- RuIrNi4Si6 (Pmm2, orthorhombic): SevenNet-l3i5 (machine-learned potential) mean atomic volume 12 Å^3/atom
- SrSnO3 (Imma), -2% biaxial strain in the (100) plane: PBEsol mean atomic volume 13 Å^3/atom [expt.: unstrained SrSnO3 (Pnma): volume = 13.07 Å³/atom (diffraction)]
- AgZnNbO4 (I-4, tetragonal), biaxially strained by +1.5% in the (001) plane: PET-OMat-S+D3(BJ) (machine-learned potential) mean atomic volume 17 Å^3/atom
- niobium(V) iodide (P-1, triclinic): rev-vdW-DF2 mean atomic volume 38 Å^3/atom [expt.: volume = 37.95 Å³/atom (diffraction)]
- Mg2Au3Ag4 (C2/m, monoclinic), under 10 GPa: EAM (force field) mean atomic volume 16 Å^3/atom
- Mo3S4Se2 (Cm), +3% biaxial strain in the (001) plane: rev-vdW-DF2 mean atomic volume 19 Å^3/atom
- ramsdellite TiO2 (Pnma), +1% biaxial strain in the (100) plane: GFN1-xTB (tight binding) mean atomic volume 10 Å^3/atom [expt.: unstrained TiO2 (Pnma): volume = 11.43 Å³/atom (diffraction)]
- Ag2Bi2ZrO4Se2 (I4/mmm, tetragonal): PBEsol mean atomic volume 16 Å^3/atom
- ZnSnP14 (Pnma), +1.5% uniaxial strain along [010]: HSE06 mean atomic volume 21 Å^3/atom
- La4Ir3Ge (Pmm2, orthorhombic), under 3 GPa: r2SCAN mean atomic volume 24 Å^3/atom
- BClBrI (P21/m, monoclinic), biaxially strained by +0.5% in the (010) plane: r²SCAN+D3(BJ) mean atomic volume 33 Å^3/atom
- Sr2Ge3Se8 (C2/m): PBEsol mean atomic volume 26 Å^3/atom
- C10H4F2O2S (Pnma, orthorhombic), under 6 GPa: rVV10 mean atomic volume 9 Å^3/atom [expt.: C10H4F2O2S (Pnma) at ambient pressure: volume = 11.22 Å³/atom (120 K, diffraction)]
- Pd5Cu (Cmmm), +1.5% biaxial strain in the (001) plane: PBEsol mean atomic volume 14 Å^3/atom
- Pb2CdSSe2 (I4mm, tetragonal): PBEsol mean atomic volume 25 Å^3/atom
- zirconium orthogermanate (I41/a, tetragonal), biaxially strained by -1% in the (001) plane: PBEsol mean atomic volume 10 Å^3/atom [expt.: unstrained ZrGeO4 (I41/a): volume = 10.41 Å³/atom (diffraction)]